DFT results

At the SevenNet-0 (machine-learned potential) level, PbTi2SiO8 (P3m1) shows a formation energy of -2.34 eV/atom.
According to PBE, Ti4NbN5 (C2/m) (+1.5% biaxial strain in the (100) plane) has a DOS within ~0.2 eV of E_F of 0.448 states/eV per atom, a strain energy of 6.705 meV atom⁻¹ and an average in-plane stress (σ_xx + σ_yy)/2 (tensile > 0) of 7.806 GPa.
According to PBE, Ru3HgC (Pm-3m) has a density ρ of 12.38 g/cm3, a mean nearest-neighbor separation of 2.223 angstrom, a lattice parameter a of 4.105 angstrom and an average nearest-neighbor distance at the 2-coordinate Ru site of 2.053 angstrom.
According to MACE-MPA-0 (machine-learned potential), Na2In2O3Se (Imm2) has a bulk modulus K of 53 GPa.
According to rev-vdW-DF2, ordered YSc1.5In0.5N3 (Cm) (remark: doubtful: it includes the strain energy of another functional's geometry) has a formation energy of -1.64 eV/atom.
According to MACE-MPA-0 (machine-learned potential), rock-salt NaH has a bulk modulus K of 23 GPa. Experiment gives NaH (Fm-3m) a bulk modulus of 19 GPa (NaCl).
At the r2SCAN level, MgMnSeTe (Pmm2) shows a formation energy of -1.00 eV/atom.
At the PBE level, AuCuFe2P2 (P-4m2) (in the unit cell of AuCuFe2As2) shows a calculated E_gap of 0.00 eV.
According to PBE, ordered PtGe0.25Si0.75 (P2_1/m) has a formation energy of -0.60 eV/atom.
According to TPSS, TiVC2 (R-3m) (biaxial ε_∥ = +2%, (11-20) plane) has a calculated E_gap of 0.00 eV.
At the PET-OMAD-S (machine-learned potential) level, ordered Si0.125Ge0.875 (P-43m) (biaxial ε_∥ = -0.8%, (111) plane) shows a lowest optical-branch frequency at the BZ center (negative for an imaginary mode) of 71.33 cm⁻¹.
At the PBEsol level, Mn2TlS2 (I4/mmm) shows a volume per atom of 17.2 Å³/atom.
According to r2SCAN, TaSi3C4 (P3m1) (-3% uniaxial strain along [11-20]) has a mean lateral strain ε_lat of 0.487 %.
According to r2SCAN, Ca5Ge3H (I4/mcm) (remark: doubtful) has a DOS within ~0.4 eV of E_F of 0.420 states/eV per atom.
According to r2SCAN, L12 Ag3Mg has a calculated E_gap of 0.00 eV.
According to PET-MAD-S 1.6 (machine-learned potential), ordered Ta0.5Nb0.5C (P-6) has a formation energy of -0.28 eV/atom.
According to RPBE, SrNi2As2 (I4/mmm) (+2% biaxial strain in the (001) plane) (remark: without LO-TO splitting) has a highest phonon wavenumber at q = 0 (without LO–TO splitting) of 203 cm⁻¹.
According to PBEsol, ordered Ga0.25Al0.75P0.5As0.5 (Pm) (+1.6% [001] uniaxial strain) has a lattice parameter a of 6.826 angstrom, a b-axis length of 3.919 angstrom, a c lattice constant of 6.929 angstrom, a density ρ of 3.458 g/cm3, a mean nearest-neighbor separation of 2.399 angstrom and a d_min(P–first shell) of 2.383 angstrom.
According to PET-OMAD-S (machine-learned potential), InAl5N3P3 (P3m1) has a bulk modulus K of 108 GPa.
At the GFN1-xTB (tight binding) level, anatase TiO2 (I41/amd) (+3% biaxial strain in the (001) plane, other dimensions held) shows a strain energy of 18.56 meV atom⁻¹ and an average in-plane stress (σ_xx + σ_yy)/2 (tensile > 0) of 8.887 GPa.
According to PBE+U, Ba2LuVO6 (Fm-3m) has a formation energy of -3.25 eV/atom.
According to PET-OMat-S (machine-learned potential), CuInSn (I4mm) has a formation energy of 0.08 eV/atom.
According to PBE, NbAs2 (I4/mmm) (remark: without LO-TO splitting) has a highest phonon wavenumber at q = 0 (without LO–TO splitting) of 206 cm⁻¹. Experimentally, NbAs2 (monoclinic, C2/m) has a highest zone-centre phonon of 300 cm⁻¹ (single crystal, 10 K, polarized Raman scattering).
At the MACE-MPA-0 (machine-learned potential) level, NaGaH4 (P42/nmc) shows a volume per atom of 13.1 Å³/atom. Experimentally, NaGaH4 (Cmcm) has a volume of 13.32 Å³/atom (diffraction).